DFT results

Formula & Symmetry & System & Theory & Remark & Result & lab value \\
\hline
TiRhAl2 & P-6m2 & - & LDA & without LO-TO splitting & top optical phonon 353 cm-1 & - \\
RbLiCaTe2 & I-4m2 & - & HSE06 & - & calculated smallest direct gap 3.413 eV & - \\
PtAu & P4/mmm, No. 123 & (3+3) SL & WC+SOC & - & density of states within about 0.4 eV of the Fermi level 0.828 states/eV per atom & - \\
Nb$_{6}$C$_{2}$ON$_{3}$ & Cm, No. 8 & (001) biaxial strain, ε = +1.2% & SevenNet-l3i5 (machine-learned potential) & - & energy relative to the unstrained cell 4.107 meV/atom; mean in-plane stress, positive in tension 4.570 GPa & - \\
Cd$_{2}$Hg$_{2}$ZnS$_{5}$ & I$\bar{4}$m2, No. 119 & - & WC & - & volume 24 Å³/atom & - \\
SnTe$_{2}$ & Pnnm, No. 58 & - & r2SCAN & - & density 5.719 g/cm³; mean distance to the nearest neighbour 2.916 Å; lattice constant a 6.009 Å; lattice constant b 7.982 Å; lattice constant c 4.527 Å; mean distance from the Sn site to its 6 nearest neighbours 3.180 Å & - \\
ScAlO3 & R3c & - & AM05 & - & hole mass (harmonic mean over directions) 1.111 m_e & - \\
MnNi$_{2}$Zn$_{4}$ & R$\bar{3}$m, No. 166 & - & r2SCAN & - & volume 13 Å³/atom & - \\
RuAu$_{3}$ & P$\bar{6}$m2, No. 187 & - & PBEsol & - & density 17.76 g/cm³; mean distance to the nearest neighbour 2.799 Å; lattice constant a 2.806 Å; lattice constant c 9.486 Å; mean distance from the Au site to its 12 nearest neighbours 2.852 Å & - \\
Cu$_{2}$ZnSiSe$_{2}$Te$_{2}$ & Fmm2, No. 42 & - & HSE06 & - & calculated smallest direct gap 1.075 eV & - \\
Au$_{2}$Hg$_{2}$Sc$_{2}$TeS$_{5}$ & P1, No. 1 & - & HSE06 & - & energy of formation -0.8 eV/atom & - \\
Ta$_{2}$RhAl$_{3}$ & P6$_{3}$/mmc, No. 194 & - & SevenNet-l3i5 (machine-learned potential) & - & energy of formation -0.6 eV/atom & - \\
Cs2ThPbSeS3 & Pm & - & PBEsol+SOC & doubtful: it includes the strain energy of another functional's geometry & energy of formation -1.3 eV/atom & - \\
cubic perovskite SrFeO$_{3}$ & Pm$\bar{3}$m, No. 221 & - & PBEsol & without LO-TO splitting & top optical phonon 538 cm-1 & highest zone-centre phonon 559 cm⁻¹ (cubic perovskite, 300 K, far-infrared ellipsometry) \\
Si$_{2}$CN$_{4}$ & Aea2, No. 41 & under uniaxial strain of +2.4% in the [100] direction, other dimensions fixed & PBEsol & - & lowest optical phonon at the zone centre (negative if imaginary) 111.5 cm⁻¹ & - \\
Mg$_{3}$BeN$_{2}$O & P4/mmm, No. 123 & - & HSE06 & - & energy of formation -1.3 eV/atom & - \\
Sc$_{3}$RhAl$_{3}$Sn$_{2}$ & P$\bar{6}$2m, No. 189 & - & r2SCAN+D3(BJ) & - & volume 19 Å³/atom & - \\
ScRu$_{2}$Ga & Fm$\bar{3}$m, No. 225 & - & BEEF-vdW & - & density of states within about 0.2 eV of the Fermi level 1.194 states/eV per atom; mean Fermi velocity 3.276 10⁵ m/s & - \\
Ag$_{2}$GeSn & P4/mmm, No. 123 & - & r2SCAN & - & density 8.543 g/cm³; mean distance to the nearest neighbour 3.031 Å; lattice constant a 4.286 Å; lattice constant c 4.307 Å; mean distance from the Ge site to its 12 nearest neighbours 3.036 Å & - \\
YSAt & P2$_{1}$/m, No. 11 & lattice fixed to that of BiSAt & PBEsol & without LO-TO splitting & top optical phonon 275 cm-1 & - \\
double perovskite Sr$_{2}$AlNbO$_{6}$ & - & uniaxial strain ∥ [111]: +4.5% & r2SCAN & - & calculated band gap 3.3 eV & - \\
GaIn4As3P2 & R3m & at 3 GPa & r2SCAN & - & lowest optical phonon at the zone centre (negative if imaginary) 33.05 cm⁻¹ & - \\
FeCuZn$_{6}$ & P4/mmm, No. 123 & - & HSE06 & not the ground state & volume 14 Å³/atom & - \\
In$_{2}$PdNi & P4/mmm, No. 123 & - & PBEsol & - & volume 16 Å³/atom & - \\